{"compound": "4H-silicon carbide", "system": "+2% uniaxial strain along [11-20]", "method": "GFN1-xTB (tight binding)", "remark": "without LO-TO splitting", "highest phonon wavenumber at q = 0 (without LO–TO splitting) [cm^-1]": 754, "experimental value": "unstrained SiC (3-layer polytype, F-43m): highest zone-centre phonon = 795 cm⁻¹ (Raman)"}
{"compound": "zinc blende ZnS", "method": "DFT (PBEsol)", "harmonic mean of the directional hole effective masses [m_0]": 0.355, "experimental value": "hole mass = 0.59 m_e (zincblende, 300 K)"}
{"compound": "VSSe", "system": "sheet", "method": "HSE06 hybrid DFT", "remark": "doubtful", "maximum spin magnetic moment on a single atom [μB]": 1.203}
{"compound": "Hf2ZrNbO8", "space_group": "Pmm2", "system": "-2% biaxial strain in the (001) plane", "method": "PET-OMat-S (machine-learned potential)", "strain energy [meV atom⁻¹]": 15.53, "average of the two in-plane principal stresses (tension taken as positive) [GPa]": -11.34}